Calculated properties

[PBE+D3(BJ)] Sn2GeSi(11-20) surface (R3m, rhombohedral), 8.4 Å film, hydrogen-capped (remark: doubtful: it includes the strain energy of another functional's geometry): surface energy relative to the bulk and H2 molecules = 0.277 J/m²
[vdW-DF-C09] Sn2Hf, slab model of the (0001) surface, about 13 Å thick: density of states within about 0.2 eV of the Fermi level = 0.559 states/eV per atom
[HSE06] PdSr2O3 (Immm, orthorhombic): calculated smallest direct gap = 2.143 eV
[LDA] dicobalt carbide(001) surface (Pnnm, orthorhombic), 7.1 Å film: mean distance to the nearest neighbour = 1.830 Å, distance between the film's outermost nuclei = 5.674 Å, shortest distance between two atoms = 1.786 Å
[PBEsol] SnHf2S6 (C2/m, monoclinic), atomically thin sheet, 2 layers: ionization potential = 6.56 eV
[r2SCAN+D3(BJ)] In2TeSe (Cm, monoclinic), atomically thin sheet, 2 layers: electron affinity = 4.20 eV
[LDA] MgZnO2 (P4/mmm), (110) surface, 12.7 Å film: calculated band gap = 1.33 eV [lab value: MgZnO2 (alloy, P63mc): band gap = 4.5 eV (film)]
[PBEsol] rutile SnO2 (P42/mnm): lattice constant a = 4.769 Å, lattice constant c = 3.212 Å, density = 6.851 g/cm³, mean distance to the nearest neighbour = 2.066 Å, shortest distance between two atoms = 2.066 Å [lab value: a = 4.74, c = 3.19 Å (rutile), density = 7 g/cm³ (tetragonal)]
[PET-MAD-S 1.6 (machine-learned potential)] TaScB4 (Pmmm, orthorhombic), neutral missing tantalum atom (VTa), 24-atom cell, from the pure elements: formation energy = 3.39 eV
[PBEsol] Ni3Co3Sb2 (P4mm, tetragonal), copper-on-nickel substitution (CuNi) (next to 4 Co, 4 Ni and 4 Sb), 16.7% Cu: lattice constant a = 3.691 Å, lattice constant c = 7.263 Å, mean distance from the doped site to its 12 nearest neighbours = 2.601 Å, change in volume per atom = 0.787 %
[PBEsol] ZnCdSe2(010) surface (Cm, monoclinic), 4.1 Å film: mean distance to the nearest neighbour = 2.422 Å, distance between the film's outermost nuclei = 2.978 Å, shortest distance between two atoms = 2.365 Å
[MACE-MPA-0 (machine-learned potential)] zinc-blende aluminium phosphide(110) surface (F-43m, cubic), 11.6 Å film: surface energy = 0.85 J/m²
[PBE+D3(BJ)] Bi8Te5Se (P2/m, monoclinic): density = 8.536 g/cm³, mean distance to the nearest neighbour = 3.081 Å, lattice constant a = 7.635 Å, lattice constant b = 4.414 Å, lattice constant c = 14.03 Å, β of the conventional cell = 100.7 °
[RPBE] zinc-blende aluminium antimonide: formation energy = -0.19 eV per atom [lab value: formation enthalpy = -50.2 kJ/mol]
[r2SCAN] AlInSbAs (P3m1, trigonal), neutral missing indium atom (VIn) (next to 4 Sb), 36-atom cell, from the pure elements (remark: doubtful): formation energy = 1.58 eV
[vdW-DF] Hg2MgLi4Ge(11-20) surface (R3m, rhombohedral), 9.1 Å film: density of states within about 0.2 eV of the Fermi level = 0.244 states/eV per atom
[r2SCAN] dilithium cuprate (C2/m, monoclinic) (remark: doubtful): density of states within about 0.4 eV of the Fermi level = 0.449 states/eV per atom
[PET-OMAD-S (machine-learned potential)] B2 IrAl (Pm-3m), Ge substituting for Al, 1 in 16: substitution energy = 1.92 eV
[LDA] NbSiC2 (P3m1, trigonal), tantalum-on-niobium substitution (TaNb) (site 2 of 2), 1 in 8: density of states within about 0.4 eV of the Fermi level = 0.290 states/eV per atom
[PBE] TaNbN2, (10-10) film, about 10 Å thick: density of states within about 0.2 eV of the Fermi level = 0.407 states/eV per atom
[PBE] AlBNP(11-20) surface (P3m1, trigonal), 7.9 Å film: ionization potential = 5.21 eV
[TPSS] Ge2Si(100) surface (Pmn2_1, orthorhombic), 6.0 Å film, hydrogen-capped: calculated smallest direct gap = 1.587 eV
[r2SCAN+rVV10] titania(B): calculated smallest direct gap = 3.453 eV [lab value: TiO2 (anatase, I41/amd): smallest direct gap = 3.5 eV]
[WC] PtMgO2(11-20) surface (R-3m, rhombohedral), 4.5 Å film (remark: doubtful: it includes the strain energy of another functional's geometry): surface energy = 1.21 J/m²